DFT results

Crystal & Symmetry & System & experiment & Functional & Remark & Result \\
\hline
W2PbSnS8 & P1 & - & - & rVV10 & - & density ρ 5.795 g/cm³; average nearest-neighbor distance 2.462 Å; unit cell dimension a 6.162 Å; lattice parameter b 6.916 Å; unit-cell parameter c 7.579 Å; average distance from Sn to its 6 nearest neighbors 2.837 Å \\
NaLi3Cl4 & Imm2 & - & - & HSE06 & - & formation energy from the elements -1.91 eV/atom \\
InZnHfSc & P4mm & - & - & PBEsol & - & intrinsic resistivity at 300 K 50.1 μΩ cm \\
Na2LiAg2AuC6 & C2 & - & - & r²SCAN & doubtful: two programs disagree under PBEsol & average distance from Au to its 2 nearest neighbors 1.981 Å \\
rhombohedral potassium niobium oxide & - & +1% biaxial strain in the (10-10) plane & - & RS-DDH & - & calculated VBM–CBM gap 3.82 eV \\
eta-manganese(II) nitride & I4/mmm & -1.6% uniaxial strain along [001] & unstrained Mn3N2 (I4/mmm): ordered moment 3.4 μB (for Mn, 11 K, neutron powder diffraction) & r2SCAN+rVV10 & - & D(E) averaged from about 0.4 eV below to about 0.4 eV above EF 0.318 states/eV per atom; maximum local spin moment 3.473 μB \\
ZrO2 & P42/nmc & at 5 GPa & ZrO2 (P42/nmc) at ambient pressure: volume 11.13 Å³/atom (diffraction) & LDA & - & V/N 10.4 Å³/atom \\
sodium hydrogen selenide & C2 & on the lattice of NaHS & - & PBEsol & - & average nearest-neighbor distance 1.923 Å; mean first-shell distance at the Se site 1.488 Å \\
AgZrMg & P63/mmc & - & - & r²SCAN & - & V/N 19.7 Å³/atom \\
Ir4N & Pm-3m & - & - & vdW-DF-cx & - & D(E) averaged from about 0.2 eV below to about 0.2 eV above EF 1.458 states/eV per atom; GH 76.46 GPa; polycrystalline Young's modulus (Hill) 212.8 GPa; stiffness matrix element C11 511.2 GPa; stiffness matrix element C12 235.3 GPa; stiffness matrix element C44 50.38 GPa \\
Zn2Pb3SeSTe3 & Cm & - & - & PET-MAD-S 1.6 (machine-learned potential) & - & V/N 32.2 Å³/atom \\
ordered RbAuSe1.5S0.5 & Amm2 & - & - & WC & - & V/N 27.5 Å³/atom \\
Al2In4PSb5 & P3m1 & -1.5% biaxial strain in the (0001) plane & - & PBEsol & - & V/N 30.4 Å³/atom \\
Al3RuFe2 & P4/mmm & - & - & r²SCAN & doubtful: it relaxed to a cell whose proportions differ from the given one's by over 8% & stiffness matrix element C44 -3778 GPa; maximum local spin moment 2.165 μB \\
ordered Sn0.5Si0.5Pb & R3m & - & - & SCAN+rVV10 & doubtful: it includes the strain energy of another functional's geometry & formation energy from the elements 0.27 eV/atom \\
Bi2MgO6 & P-31m & - & - & r²SCAN & - & softest optical mode frequency at q = 0 (negative if unstable) 46.19 cm^-1; lattice thermal conductivity at room temperature, averaged over x, y and z 6.767 W m-1 K-1; basal-plane (⊥ c) lattice thermal conductivity at room temperature 7.582 W m-1 K-1; lattice thermal conductivity in the c direction at room temperature 5.137 W m-1 K-1; directionally averaged lattice thermal conductivity at room temperature without isotope scattering 6.784 W m-1 K-1 \\
InAgAu2Ni & P3m1 & - & - & r2SCAN+rVV10 & - & V/N 18.0 Å³/atom \\
BiInRb2IBr5 & P1 & - & - & PET-OMat-S (machine-learned potential) & - & bulk modulus K 12 GPa \\
MoSc2C2 & C2/c & - & - & MACE-MPA-0 (machine-learned potential) & - & formation energy from the elements -0.52 eV/atom \\
BeCu2SnS4 & I-4 & - & - & SevenNet-0 (machine-learned potential) & - & Γ-point frequency of the computational cell's topmost phonon branch 519.7 cm^-1 \\
ZrLaAs & P4/nmm & - & - & HSE06 & - & D(E) averaged from about 0.2 eV below to about 0.2 eV above EF 0.678 states/eV per atom \\
Zn2TaSi & P4/mmm & - & - & PET-OMat-S (machine-learned potential) & - & GH 49.22 GPa; polycrystalline Young's modulus (Hill) 131.3 GPa; stiffness matrix element C11 185.6 GPa; stiffness matrix element C12 121.1 GPa; stiffness matrix element C13 106.0 GPa; stiffness matrix element C33 157.2 GPa \\
ordered Cd0.2Zn0.8S0.2Te0.8 & I-4 & on the lattice of MgZn4STe4 & - & r²SCAN & without LO-TO splitting & top zone-centre optical mode 281 cm^-1 \\
Ag2RuSc3 & P4/mmm & +2% uniaxial strain along [001], other dimensions held & - & HSEsol & without LO-TO splitting & top zone-centre optical mode 305 cm^-1 \\
Mo2CaO5 & P21/m & +3% biaxial strain in the (100) plane & - & HSE06 & doubtful: the cell isn't fully relaxed & V/N 13.3 Å³/atom \\
MgRuPtAl & F-43m & - & - & r2SCAN+SOC & doubtful: it includes the strain energy of another functional's geometry & formation energy from the elements -0.74 eV/atom \\
KTiF5 & Immm & on the lattice of KZrF5 & - & HSEsol & - & calculated lowest direct band-gap energy E_dir 6.310 eV \\
Tl2FBr & R-3m & - & - & GW (G0W0 from r2SCAN) & - & calculated VBM–CBM gap 3.14 eV \\
AlCuNiTi & F-43m & +1% biaxial strain in the (001) plane, other dimensions held & - & HSE06 & - & calculated VBM–CBM gap 0.00 eV \\
AgSn2 & I4/mcm & - & - & PET-OMAD-S (machine-learned potential) & - & V/N 22.8 Å³/atom \\
ZnSiSO2 & Pmc21 & at 4 GPa & - & rVV10 & - & softest optical mode frequency at q = 0 (negative if unstable) 79.68 cm^-1 \\
Zn3S2Te & Imm2 & - & - & LDA & doubtful & orientationally averaged effective hole mass (harmonic average) 0.266 m_e \\